DFT results

PBE+D3(BJ) run on 1T-SnSSe finished: shear modulus (Hill average) = 21.23 GPa, Young's modulus (Hill average) = 52.98 GPa, elastic constant C11 = 113.1 GPa, elastic constant C12 = 30.72 GPa, elastic constant C13 = 15.54 GPa
PBE run on t-Te finished: shear modulus (Hill average) = 15.36 GPa, Young's modulus (Hill average) = 37.27 GPa, elastic constant C11 = 30.21 GPa, elastic constant C12 = 7.04 GPa, elastic constant C13 = 20.69 GPa; vs expt.: shear modulus = 16.67 GPa (A8, approximate), Young's modulus = 41 GPa, C11 = 32.57 GPa (single crystal), C12 = 8.45 GPa (single crystal), C13 = 25 GPa (trigonal, single crystal)
PET-MAD-S 1.6 (machine-learned potential) run on Mg3Zn5Te8 in Pmm2, Pmm2 order with 54% unlike pairs finished: shear modulus (Hill average) = 18.23 GPa, Young's modulus (Hill average) = 47.73 GPa, Poisson's ratio (Hill average) = 0.309, longitudinal speed of sound in a polycrystal = 3.688 km/s, transverse speed of sound in a polycrystal = 1.937 km/s, elastic Debye temperature = 206.8 K
PBE+D3(BJ) run on ZrSe2 in P-3m1 finished: shear modulus (Hill average) = 26.64 GPa, Young's modulus (Hill average) = 63.94 GPa, elastic constant C11 = 110.5 GPa, elastic constant C12 = 22.12 GPa, elastic constant C13 = 8.73 GPa, elastic constant C33 = 48.68 GPa
PBE run on cubic perovskite BaTiO3 finished: shear modulus (Hill average) = 110.6 GPa, Young's modulus (Hill average) = 270.8 GPa, elastic constant C11 = 285.3 GPa, elastic constant C12 = 102.5 GPa, elastic constant C44 = 125.7 GPa; vs expt.: Young's modulus = 120 GPa (cubic, ceramic, above Tc), C11 = 214 GPa (cubic), C12 = 140 GPa (cubic), C44 = 119 GPa (cubic); BaTiO3 (tetragonal, P4mm): shear modulus = 67 GPa (polycrystal, 293 K, isotropic average from single-crystal data)
MACE-MPA-0 (machine-learned potential) run on CoPt2Cu in Pmmm finished: shear modulus (Hill average) = 82.80 GPa, Young's modulus (Hill average) = 219.5 GPa, Poisson's ratio (Hill average) = 0.325, longitudinal speed of sound in a polycrystal = 4.538 km/s, transverse speed of sound in a polycrystal = 2.309 km/s, elastic Debye temperature = 321.9 K
MACE-MPA-0 (machine-learned potential) run on HfMoV2S8 in P2/m finished: shear modulus (Hill average) = 48.06 GPa, Young's modulus (Hill average) = 117.3 GPa, Poisson's ratio (Hill average) = 0.220, longitudinal speed of sound in a polycrystal = 5.236 km/s, transverse speed of sound in a polycrystal = 3.136 km/s, elastic Debye temperature = 394.8 K
PET-OMAD-S (machine-learned potential) run on CaLaAg4Ge4 in C2/m finished: shear modulus (Hill average) = 34.90 GPa, Young's modulus (Hill average) = 91.26 GPa